{"compound": "stibnite antimony(III) sulfide", "space_group": "Pnma", "method": "r2SCANh", "computed minimum direct band gap [eV]": 2.11, "expt.": "smallest direct gap 1.72 eV (single crystal, direct, optical absorption)"}
{"compound": "Bi2Hg3S2Cl8", "space_group": "C2/m", "system": "lattice parameters and atomic positions from r2SCAN+rVV10", "method": "G0W0@r2SCAN, plus r2SCAN's shift by spin-orbit coupling", "computed minimum direct band gap [eV]": 4.06, "expt.": "band gap 3.26 eV (optical measurement)"}
{"compound": "bismuthinite (bismuth trisulfide)", "space_group": "Pnma", "method": "AM05", "computed minimum direct band gap [eV]": 1.37, "expt.": "Bi2S3 (Pnma): smallest direct gap 1.7 eV (electrodeposited film)"}
{"compound": "antimony(III) fluoride", "space_group": "Ama2", "method": "HSEsol", "computed minimum direct band gap [eV]": 6.16}
{"compound": "cesium tin triiodide", "space_group": "Pnma", "system": "lattice parameters and atomic positions from r2SCAN+rVV10", "method": "G0W0@PBE", "remark": "it relaxed far from the starting structure", "computed minimum direct band gap [eV]": 1.41}
{"compound": "dipotassium magnesium dicarbonate", "space_group": "R-3m", "method": "RPBE", "computed minimum direct band gap [eV]": 4.18}
{"compound": "Cs2SnP2Se6", "space_group": "P2_1/c", "method": "B3LYP", "remark": "it relaxed far from the starting structure", "computed minimum direct band gap [eV]": 3.16, "expt.": "band gap 2.06 eV (monoclinic)"}
{"compound": "CaZnOS", "space_group": "P63mc", "method": "HSE06+D3", "computed minimum direct band gap [eV]": 4.18, "expt.": "band gap 4.27 eV (powder, diffuse reflectance)"}
{"compound": "calomel (dimercury dichloride)", "system": "lattice parameters and atomic positions from r2SCAN+rVV10", "method": "HSE06 with spin-orbit coupling", "computed minimum direct band gap [eV]": 3.98}
{"compound": "LBO (LBO)", "system": "single point on the r2SCAN geometry", "method": "HSE06 with spin-orbit coupling", "computed minimum direct band gap [eV]": 8.35, "expt.": "optical gap 8.0 eV (single crystal, absorption edge at 155 nm)"}
{"compound": "KSi2P3", "space_group": "C2/c", "system": "single point on the r2SCAN geometry", "method": "HSE06 with spin-orbit coupling", "computed minimum direct band gap [eV]": 1.76}
{"compound": "antiferroelectric orthorhombic sodium niobium oxide", "space_group": "Pbcm", "system": "single point on the r2SCAN geometry", "method": "LC-ωPBE", "computed minimum direct band gap [eV]": 9.25, "expt.": "smallest direct gap 4.45 eV (295 K, spectroscopic ellipsometry)"}
{"compound": "trizinc diarsenide", "space_group": "P4_2/nmc", "system": "single point on the r2SCAN geometry", "method": "LC-ωPBE", "computed minimum direct band gap [eV]": 4.60, "expt.": "Zn3As2 (I41/acd): band gap 1.0 eV"}
{"compound": "monoclinic gallia", "system": "single point on the r2SCAN geometry", "method": "HSE06 with spin-orbit coupling", "computed minimum direct band gap [eV]": 4.20, "expt.": "smallest direct gap 4.9 eV (β, ARPES)"}
{"compound": "praseodymium scandium oxide", "space_group": "Pnma", "method": "HSE06", "remark": "4f levels left out", "computed minimum direct band gap [eV]": 6.11, "expt.": "band gap 4.74 eV"}
{"compound": "lanthanum copper oxyselenide", "space_group": "P4/nmm", "system": "single point on the r2SCAN geometry", "method": "HSE06 with spin-orbit coupling", "computed minimum direct band gap [eV]": 2.63, "expt.": "band gap 2.82 eV (tetragonal, direct)"}